First-principles data

SevenNet-0 (machine-learned potential) predicts that Ti₄C₃N (Pm-3m, no. 221) has a shear modulus (Hill average) of 157.4 GPa, a Young's modulus (Hill average) of 395.8 GPa, an elastic constant C11 of 524.7 GPa, an elastic constant C12 of 145.6 GPa and an elastic constant C44 of 138.9 GPa.
PBEsol+D3 gives wurtzite InN (remark: doubtful) a shear modulus (Hill average) of 51.79 GPa, a Young's modulus (Hill average) of 138.5 GPa, an elastic constant C11 of 215.6 GPa, an elastic constant C12 of 115.4 GPa, an elastic constant C13 of 94.70 GPa and an elastic constant C33 of 235.1 GPa. Experimentally, InN (P63mc) has a C12 of 104 GPa (298 K). Experimentally, InN (P63mc) has a C11 of 225 GPa (film, grazing-incidence inelastic x-ray scattering), a C13 of 108 GPa (film, grazing-incidence inelastic x-ray scattering) and a C33 of 265 GPa (film, grazing-incidence inelastic x-ray scattering).
CHGNet 0.3.0 (machine-learned potential) predicts that ordered Ge₀.₅Sn₀.₅ (Fm-3m, no. 225) has a shear modulus (Hill average) of 11.25 GPa, a Young's modulus (Hill average) of 31.71 GPa, an elastic constant C11 of 119.0 GPa, an elastic constant C12 of 27.92 GPa, an elastic constant C44 of 1.93 GPa and a Poisson's ratio (Hill average) of 0.409.
CHGNet 0.3.0 (machine-learned potential) predicts that C15 DyAl₂ has a shear modulus (Hill average) of 11.68 GPa, a Young's modulus (Hill average) of 33.37 GPa, an elastic constant C11 of 95.22 GPa, an elastic constant C12 of 70.25 GPa, an elastic constant C44 of 11.17 GPa and a Poisson's ratio (Hill average) of 0.429.
SevenNet-l3i5 (machine-learned potential) gives Nb₄VN₅ (I4/m, no. 87) a shear modulus (Hill average) of 79.15 GPa, a Young's modulus (Hill average) of 217.9 GPa, an elastic constant C11 of 452.5 GPa, an elastic constant C12 of 258.5 GPa, an elastic constant C13 of 175.5 GPa and an elastic constant C33 of 516.5 GPa.
PET-OMat-S (machine-learned potential) gives B₅As₂Sb₃ (R3m, no. 160) a shear modulus (Hill average) of 88.76 GPa, a Young's modulus (Hill average) of 208.2 GPa, an elastic constant C11 of 229.3 GPa, an elastic constant C12 of 47.88 GPa, an elastic constant C13 of 37.48 GPa and an elastic constant C33 of 251.6 GPa.
PET-OMAD-S (machine-learned potential) gives LaCu (Pm-3m, no. 221) (on the lattice of LaAg) a shear modulus (Hill average) of 11.37 GPa, a Young's modulus (Hill average) of 30.78 GPa, an elastic constant C11 of 53.23 GPa, an elastic constant C12 of 25.79 GPa, an elastic constant C44 of 10.03 GPa and a Poisson's ratio (Hill average) of 0.353.
DFT-PBEsol predicts that ordered Sr₀.₅Ca₀.₅O (P4/mmm, no. 123) has a shear modulus (Hill average) of 67.34 GPa, a Young's modulus (Hill average) of 165.8 GPa, an elastic constant C11 of 189.8 GPa, an elastic constant C12 of 64.79 GPa and an elastic constant C13 of 53.16 GPa.
EAM (force field) gives Mg₂Pd (P6₂22, no. 180) (remark: doubtful: it relaxed to a cell whose proportions differ from the given one's by over 8%) a shear modulus (Hill average) of 11.98 GPa, a Young's modulus (Hill average) of 33.70 GPa, an elastic constant C11 of 90.71 GPa, an elastic constant C12 of 48.89 GPa, an elastic constant C13 of 45.73 GPa and an elastic constant C33 of 80.98 GPa.
DFT-PBEsol predicts that Ca₃NbO₄ (Pm-3m, no. 221) has a shear modulus (Hill average) of 89.63 GPa, a Young's modulus (Hill average) of 223.9 GPa, an elastic constant C11 of 302.6 GPa, an elastic constant C12 of 71.72 GPa, an elastic constant C44 of 75.62 GPa and a highest zone-centre vibration of the computed cell of 470.7 cm⁻¹.
PET-OMat-S (machine-learned potential) predicts that W₆C₅ (C2/m, no. 12) has a shear modulus (Hill average) of 173.0 GPa, a Young's modulus (Hill average) of 445.3 GPa, a Poisson's ratio (Hill average) of 0.287, a longitudinal speed of sound in a polycrystal of 6.036 km/s, a transverse speed of sound in a polycrystal of 3.299 km/s and an elastic Debye temperature of 491.8 K.
MACE-MPA-0 (machine-learned potential) predicts that half-Heusler ScPdSb (F-43m) has a shear modulus (Hill average) of 35.21 GPa, a Young's modulus (Hill average) of 94.13 GPa, an elastic constant C11 of 127.8 GPa, an elastic constant C12 of 80.23 GPa, an elastic constant C44 of 45.81 GPa and a Poisson's ratio (Hill average) of 0.337.
SevenNet-0 (machine-learned potential) gives RuCoPtIr (P4mm) a shear modulus (Hill average) of 43.03 GPa, a Young's modulus (Hill average) of 118.6 GPa, an elastic constant C11 of 252.3 GPa, an elastic constant C12 of 95.44 GPa, an elastic constant C13 of 133.7 GPa and an elastic constant C33 of 223.2 GPa.
DFT-PBEsol gives CsMnSb (P4/nmm, no. 129) a shear modulus (Hill average) of 12.75 GPa, a Young's modulus (Hill average) of 30.53 GPa, a largest spin moment on one atom of 3.808 μB, a longitudinal speed of sound in a polycrystal of 2.493 km/s and a transverse speed of sound in a polycrystal of 1.532 km/s. When it is measured, the ordered moment is 4.31 μB (powder, for Mn, 10 K, neutron diffraction).
EAM (force field) predicts that ZrTa (P-3m1) (remark: doubtful: it relaxed to a cell whose proportions differ from the given one's by over 8%) has a shear modulus (Hill average) of 18.83 GPa, a Young's modulus (Hill average) of 53.47 GPa, an elastic constant C11 of 131.8 GPa, an elastic constant C12 of 116.7 GPa, an elastic constant C13 of 77.55 GPa and an elastic constant C33 of 190.9 GPa.
DFT-PBE gives ordered Rb₀.₅K₀.₅CdF₃ (Fm-3m, no. 225) a shear modulus (Hill average) of 21.72 GPa, a Young's modulus (Hill average) of 57.56 GPa, an elastic constant C11 of 102.5 GPa, an elastic constant C12 of 31.05 GPa and an elastic constant C44 of 15.38 GPa.
DFT-PBEsol gives Ca₂OsH₆ (Fm-3m, no. 225) a shear modulus (Hill average) of 43.98 GPa, a Young's modulus (Hill average) of 107.1 GPa, an elastic constant C11 of 130.6 GPa, an elastic constant C12 of 29.54 GPa and an elastic constant C44 of 40.08 GPa.
PET-OMat-S (machine-learned potential) gives V₂STe₂ (P-6m2, no. 187) a shear modulus (Hill average) of 24.71 GPa, a Young's modulus (Hill average) of 59.77 GPa, an elastic constant C11 of 55.62 GPa, an elastic constant C12 of 31.49 GPa, an elastic constant C13 of 0.08 GPa and an elastic constant C33 of 142.1 GPa.
GFN1-xTB (tight binding) predicts that Ti₄NbN₅ (R-3m, no. 166) has a shear modulus (Hill average) of 110.5 GPa, a Young's modulus (Hill average) of 286.2 GPa, an elastic constant C11 of 407.4 GPa, an elastic constant C12 of 160.5 GPa, an elastic constant C13 of 152.9 GPa and an elastic constant C33 of 351.2 GPa.
PET-OMat-S (machine-learned potential) gives PbVCSn (P3m1, no. 156) a shear modulus (Hill average) of 28.22 GPa, a Young's modulus (Hill average) of 73.73 GPa, an elastic constant C11 of 105.0 GPa, an elastic constant C12 of 42.13 GPa, an elastic constant C13 of 38.60 GPa and an elastic constant C33 of 122.7 GPa.
PET-OMat-S (machine-learned potential) gives NbVN₂ (Pmm2, no. 25) a shear modulus (Hill average) of 223.7 GPa, a Young's modulus (Hill average) of 545.7 GPa, a Poisson's ratio (Hill average) of 0.220, a longitudinal speed of sound in a polycrystal of 9.304 km/s, a transverse speed of sound in a polycrystal of 5.576 km/s and an elastic Debye temperature of 854.8 K.
SevenNet-0 (machine-learned potential) predicts that Mn₂FePd₉ (P4/mmm, no. 123) has a shear modulus (Hill average) of 36.09 GPa, a Young's modulus (Hill average) of 97.24 GPa, an elastic constant C11 of 131.7 GPa, an elastic constant C12 of 95.60 GPa, an elastic constant C13 of 93.85 GPa and an elastic constant C33 of 125.5 GPa.
DFT-PBE predicts that zinc-blende GaAs (F-43m) has a shear modulus (Hill average) of 40.60 GPa, a Young's modulus (Hill average) of 99.67 GPa, an elastic constant C11 of 99.43 GPa, an elastic constant C12 of 41.76 GPa and an elastic constant C44 of 51.05 GPa. Experiment gives it a shear modulus of 46.6 GPa, a Young's modulus of 117 GPa, a C11 of 121.1 GPa, a C12 of 53.8 GPa (zinc blende, 300 K) and a C44 of 59.2 GPa (cubic, single crystal).
MACE-MPA-0 (machine-learned potential) gives hcp K (P6₃/mmc, no. 194) a shear modulus (Hill average) of 0.89 GPa, a Young's modulus (Hill average) of 2.39 GPa, an elastic constant C11 of 3.81 GPa, an elastic constant C12 of 2.19 GPa, an elastic constant C13 of 1.79 GPa and an elastic constant C33 of 4.57 GPa. Measurements on K (bcc, Im-3m) find a shear modulus of 1.3 GPa and a Young's modulus of 3.6 GPa.